Calculated properties

Crystal & Space group & Case & Functional & Remark & Result & measured \\
\hline
chalcopyrite CuBSe$_2$ & I$\bar{4}$2d & Na replacing Cu (NaCu), substituted fraction x = 1/8 & hybrid DFT (HSE06) & - & theoretical widest gap in the density of states around E$_F$ 2.416 eV; theoretical electronic gap between occupied and empty levels 2.416 eV & - \\
NaCa$_3$RuO$_6$ & R$\bar{3}$c & - & hybrid DFT (HSE06) & not the ground state & theoretical widest gap in the density of states around E$_F$ 2.448 eV; theoretical electronic gap between occupied and empty levels 2.448 eV; largest on-site spin moment 1.835 Bohr magnetons & - \\
hafnia & P4$_2$/nmc & Fe replacing Hf (FeHf), with 25% iron & Hartree-Fock & doubtful & theoretical widest gap in the density of states around E$_F$ 6.745 eV & undoped HfO2 (phase not stated): band gap = 5.93 eV \\
orthorhombic lanthanum tantalate & - & Pd replacing Ta (PdTa), with 25% palladium & DFT (r2SCAN) & doubtful: the cells may be in different spin or electronic states, so their differences needn't come from the stated change & theoretical widest gap in the density of states around E$_F$ 1.251 eV; theoretical electronic gap between occupied and empty levels 0.426 eV & - \\
indium monosulfide & - & Sn replacing In (SnIn) in a sheet, substituted fraction x = 1/18 & PBEsol+D3(BJ) & - & theoretical widest gap in the density of states around E$_F$ 1.357 eV; theoretical electronic gap between occupied and empty levels 0.000 eV & - \\
Cd$_3$STe$_2$ & P3m1 & neutral Cd monovacancy (VCd) (site 6 of 6), periodic cell with 48 atoms & hybrid DFT (HSE06) & - & theoretical widest gap in the density of states around E$_F$ 1.159 eV; theoretical electronic gap between occupied and empty levels 0.000 eV & - \\
Ga2Al5P7 & Imm2 & neutral Al vacancy (site 3 of 3), 28-atom cell & DD-r2SCANH & doubtful: the moment doesn't fit the electron count, so bands are partly filled on this k-mesh & theoretical widest gap in the density of states around E$_F$ 1.203 eV; theoretical electronic gap between occupied and empty levels 0.000 eV; total magnetization of the cell 1.5 Bohr magnetons; largest on-site spin moment 0.223 Bohr magnetons & - \\
CsIn$_5$S$_8$ & C2/m & - & DFT (LDA) & - & theoretical widest gap in the density of states around E$_F$ 1.148 eV; theoretical electronic gap between occupied and empty levels 1.148 eV & - \\
beta-LFP & - & neutral Fe monovacancy (VFe), periodic cell with 28 atoms & r2SCAN+rVV10 & - & theoretical widest gap in the density of states around E$_F$ 1.056 eV; theoretical electronic gap between occupied and empty levels 0.049 eV & - \\
CsMg$_3$CdAs$_3$ & Pmm2 & - & hybrid DFT (HSE06) & - & theoretical widest gap in the density of states around E$_F$ 1.706 eV; theoretical electronic gap between occupied and empty levels 1.706 eV & - \\
PbFe$_2$P$_4$O$_{14}$ & P$\bar{1}$ & S replacing O (SO) (site 1 of 7), substituted fraction x = 1/28 & DFT (LDA) & not the ground state & theoretical widest gap in the density of states around E$_F$ 0.521 eV; theoretical electronic gap between occupied and empty levels 0.521 eV & - \\
wadsleyite-type zinc silicate & - & Bi replacing Si (BiSi), substituted fraction x = 1/4 & DD-r2SCANH & - & theoretical widest gap in the density of states around E$_F$ 2.401 eV; theoretical electronic gap between occupied and empty levels 1.954 eV; total magnetization of the cell 1 Bohr magnetons; largest on-site spin moment 0.330 Bohr magnetons & undoped Zn2SiO4 (willemite, R-3): band gap = 5.4 eV \\
Bi2OS2 & Ibam & As substituting for Bi, 1 in 12 & hybrid DFT (HSE06) & doubtful: the cells may differ in a second way, such as a distortion that only some of them made, so their differences needn't come from the stated change & theoretical widest gap in the density of states around E$_F$ 2.361 eV; theoretical electronic gap between occupied and empty levels 2.361 eV & Bi2OS2 (P4/nmm): optical gap = 0.99 eV (from a Tauc plot that assumes a direct transition, at an unstated temperature, by diffuse reflectance, on a powder) \\
potassium lanthanum sulfide & R$\bar{3}$m & Bi replacing La (BiLa), substituted fraction x = 1/7 & GW (G0W0 from HSE06) & - & theoretical widest gap in the density of states around E$_F$ 4.319 eV; theoretical electronic gap between occupied and empty levels 4.319 eV & KLaS2 (R-3m): band gap = 3.82 eV (doped, band edge in photoluminescence excitation) \\
Cs$_8$In$_4$SeCl$_{19}$ & I4/mmm & - & SCAN0 & - & theoretical widest gap in the density of states around E$_F$ 2.139 eV; theoretical electronic gap between occupied and empty levels 2.037 eV; largest on-site spin moment 0.543 Bohr magnetons & - \\
cesium hydride & P6$_3$/mmc & - & DD-r2SCANH & - & theoretical widest gap in the density of states around E$_F$ 4.579 eV; theoretical electronic gap between occupied and empty levels 4.579 eV & CsH (Fm-3m): band gap = 4.4 eV (at zero pressure) \\